Calculated properties

[LDA (VWN)] orthorhombic VWSi4 (space group Cmmm): calculated Eg = 0.00 eV
[DFT (PBEsol)] orthorhombic ordered Sn0.5Ge0.5O2 (space group Cmmm), (010) surface, 13.1 Å film: calculated Eg = 0.97 eV
[HSE06@PBE] tetragonal YGe2TaO8 (space group I-4): calculated Eg = 5.36 eV
[PBE0@PBE] GaSb-I, (110) surface, 12.8 Å film: calculated Eg = 1.64 eV; vs observed: bulk GaSb (sphalerite, F-43m): band gap = 0.72 eV (at Γ)
[hybrid DFT (HSE06)] KLi4NbO5 (space group P-1): calculated Eg = 5.65 eV
[GW (G0W0@PBE)] rhombohedral Y2ScAlO6 (space group R3): calculated Eg = 6.57 eV
[PBEsol+SOC] NaCl-type InAs, (001) surface, 11.3 Å film: calculated Eg = 0.00 eV; vs observed: bulk InAs (cubic, F-43m): band gap = 0.36 eV (300 K)
[DFT (PBE)] zinc-blende AlP (space group F-43m), (110) surface, 11.6 Å film: calculated Eg = 1.24 eV; vs observed: bulk AlP (zincblende, F-43m): band gap = 2.45 eV (298 K, indirect)
[PBE+D3(BJ)] trigonal PtSSe (space group P-3m1), sheet, 1 layer: calculated Eg = 1.53 eV
[PBE0@PBE] trigonal CaMg2Bi2 (space group P-3m1), (0001) surface, 15.2 Å film: calculated Eg = 1.81 eV
[hybrid DFT (HSE06)] monoclinic HfGeSn4N8 (space group Pm): calculated Eg = 1.64 eV
[DFT (PBE)] monoclinic InGaBAl3P6 (space group Cm): calculated Eg = 0.53 eV
[HSE06@PBE] trigonal BaCa2S3 (space group P-3m1), (11-20) surface, 8.3 Å film: calculated Eg = 3.29 eV
[HSEsol] rhombohedral ordered K0.5Na0.5I (space group R-3m), (11-20) surface, 9.4 Å film: calculated Eg = 4.40 eV
[HSE06+D3(BJ)] monoclinic ordered BiSbS1.5Se1.5 (space group Cm): calculated Eg = 0.65 eV
[hybrid DFT (HSE06)] rhombohedral TiRuO3 (space group R3c): calculated Eg = 1.30 eV
[PBE+D3(BJ)] monoclinic SnSTe (space group Pm), sheet, 2 layers: calculated Eg = 0.00 eV
[hybrid DFT (HSE06)] In2WO6 (space group P42/mnm), (001) surface, 14.5 Å film: calculated Eg = 2.65 eV
[WC] tetragonal ordered PbTe0.5Se0.5 (space group P4/mmm): calculated Eg = 0.23 eV; vs observed: PbTe0.5Se0.5 (alloy, Fm-3m): band gap = 0.3 eV (300 K, optical gap)
[DFT (PBEsol)] orthorhombic HfSnO4 (space group Cmmm): calculated Eg = 1.87 eV
[rVV10] ScGe2SbS5 (space group P3m1): calculated Eg = 0.83 eV
[PBE0] monoclinic Ti2Si2N4SO (space group Cm): calculated Eg = 3.79 eV
[PBE0@PBE] In2SeS (space group R3m), sheet, 4 layers: calculated Eg = 1.92 eV
[AM05] rhombohedral ordered Ga0.5Al0.5As0.5Sb0.5 (space group R3m), (11-20) surface, 8.5 Å film: calculated Eg = 0.96 eV